With DFT-PBE, we obtain for SnC3O8 [Cmmm] (remark: doubtful: the gap is so narrow that the bands may be inverted) a conduction-band effective mass of 0.45 mₑ.
With DFT-PBEsol, we obtain for LiLu4InS8 [F-43m] a ρ of 5.545 g/cc, an average distance from each atom to its closest neighbor of 2.512 Å, a cell parameter a of 10.89 Å and an In-site bond length averaged over the 4 nearest neighbours of 2.487 Å.
With DFT-PBE, we obtain for TiSn3O8 [No. 3] a conduction-band effective mass of 0.29 mₑ.
With DFT-PBEsol, we obtain for CdSiN2 [No. 156] (same cell size and shape as ZnSiN2) an average distance from each atom to its closest neighbor of 1.759 Å and a Cd-site bond length averaged over the 4 nearest neighbours of 2.050 Å.
With PET-MAD-S 1.6+D3(BJ) (machine-learned potential), we obtain for Ba3Sn2TiO9 [No. 123] (-1.6% biaxial strain parallel to (100)) a cell volume per atom of 13.3 Å³ per atom.
Calculations on MnFeCo3Ni3 [No. 25] with PET-OMat-S (machine-learned potential) (remark: without LO-TO splitting) yield a highest Γ-point phonon frequency of 279 cm^-1.
Calculations on Co2GeSi [No. 4] (uniaxially strained by +1% along [100]) with DFT-PBEsol yield a strain-induced change in total energy of 0.833 meV per atom and a stress along the uniaxial loading direction (positive for tension) of 2.405 GPa.
Calculations on TiPtNi [No. 44] with PET-OMat-S (machine-learned potential) yield a cell volume per atom of 14.0 Å³ per atom.
With AM05, we obtain for Y5GaN6 [No. 187] (remark: doubtful: it includes the strain energy of another functional's geometry) a formation energy from the elements of -1.52 eV/atom.
With revPBE+D3(BJ), we obtain for AgAlOSe [No. 25] (external pressure of 2 GPa) a cell volume per atom of 20.0 Å³ per atom.
With DFT-r2SCAN, we obtain for MgSnZn2O4 [No. 156] (remark: doubtful: it includes the strain energy of another functional's geometry) a formation energy from the elements of -1.75 eV/atom.
Calculations on alpha-GeSe [Pnma] (+1.5% uniaxial strain along [001], other dimensions held) with rev-vdW-DF2 yield a calculated minimum direct band gap of 0.907 eV. Experimentally, unstrained GeSe (Pnma) has a smallest direct gap of 1.15 eV (single crystal, room-temperature absorption).
Calculations on Sb2Te2S [No. 160] with PBE+D3(BJ) yield a ρ of 6.195 g/cc, an average distance from each atom to its closest neighbor of 2.899 Å, a cell parameter a of 4.144 Å and a c of 28.71 Å.
With DFT-PBEsol, we obtain for ScAlN2 [No. 156] a formation energy from the elements of -1.54 eV/atom.
With DFT (LDA), we obtain for AuScH4 [Cmmm] (on the lattice of AuGaH4) a mean density of states in a window of roughly ±0.2 eV centred on EF of 0.188 states/eV per atom.
With MS2, we obtain for purple plague (AuAl2) [No. 225] a mean density of states in a window of roughly ±0.2 eV centred on EF of 0.297 states/eV per atom and a mean carrier speed at the Fermi energy of 11.18 10⁵ m/s.
Calculations on TaSbO5 [No. 6] (uniaxially strained by +2.4% along [010]) with HSE06@PBE yield a calculated minimum direct band gap of 2.860 eV.
Calculations on tungsten diphosphide [No. 139] with DFT (LDA) (remark: doubtful: it includes the strain energy of another functional's geometry) yield a formation energy from the elements of -0.12 eV/atom.
With SevenNet-l3i5 (machine-learned potential), we obtain for PbSnO2Te [No. 107] a lowest zone-center optical phonon frequency (negative if imaginary) of 29.10 cm^-1.
Calculations on CaSrTi2O6 [No. 38] with DFT-PBE yield a calculated minimum direct band gap of 2.483 eV.
Calculations on HfTi3Nb2N6 [No. 156] (external pressure of 2 GPa) with DFT-PBEsol yield a cell parameter a of 3.037 Å, a c of 15.03 Å, a ρ of 8.189 g/cc, an average distance from each atom to its closest neighbor of 2.143 Å, a shortest Hf nearest-neighbour distance of 2.187 Å and a longest Hf bond length in the first coordination shell of 2.200 Å.
Calculations on MgAg6 [No. 139] (uniaxially strained by +0.5% along [100]) with vdW-DF-cx yield a mean density of states in a window of roughly ±0.2 eV centred on EF of 0.281 states/eV per atom, a strain-induced change in total energy of 0.046 meV per atom and a stress along the uniaxial loading direction (positive for tension) of 0.168 GPa.
Calculations on Sr2HfZrO6 [No. 99] with DFT-PBEsol yield a cell volume per atom of 14.0 Å³ per atom.
With DFT-PBEsol, we obtain for Ga5AlN6 [No. 146] (uniaxially strained by -0.5% along [0001]) a conduction-band effective mass of 0.20 mₑ.
Calculations on Lu2InGaSe6 [No. 187] (external pressure of 1.5 GPa) with DFT-PBEsol yield a cell parameter a of 4.309 Å, a c of 16.02 Å, a ρ of 6.501 g/cc, an average distance from each atom to its closest neighbor of 2.622 Å, a shortest In nearest-neighbour distance of 2.488 Å and a longest In bond length in the first coordination shell of 2.766 Å.
Calculations on Zr2N2O [No. 139] with DFT-r2SCAN yield a formation energy from the elements of -2.41 eV/atom.
With GFN1-xTB (tight binding), we obtain for GaB3N3P [No. 25] (external pressure of 2 GPa) a cell volume per atom of 10.9 Å³ per atom.
With rVV10, we obtain for Cd3Cu2MgO6 [No. 99] a mean density of states in a window of roughly ±0.4 eV centred on EF of 0.311 states/eV per atom.
Calculations on graphite (carbon) [No. 194] (+3.38% [1-100]/[11-20] shear strain) with GFN1-xTB (tight binding) (remark: without LO-TO splitting) yield a highest Γ-point phonon frequency of 1516 cm^-1. As measured, unstrained C (graphite, P63/mmc) has a highest zone-centre phonon of 1588 cm⁻¹ (E1u infrared-active mode, infrared spectroscopy).
With DFT (LDA), we obtain for HfWO5 [No. 31] (-0.5% biaxial strain parallel to (010)) a longest W bond length in the first coordination shell of 2.100 Å and an εzz (z normal to the (010) plane) of 0.256 %.
Calculations on AlBP2 [No. 187] with PBE+D3(BJ) yield a cell volume per atom of 16.6 Å³ per atom.
With optB88-vdW, we obtain for NiAs-type molybdenum mononitride a cell volume per atom of 10.2 Å³ per atom. In the lab, MoN (P63mc) shows a volume of 10.01 Å³/atom (diffraction).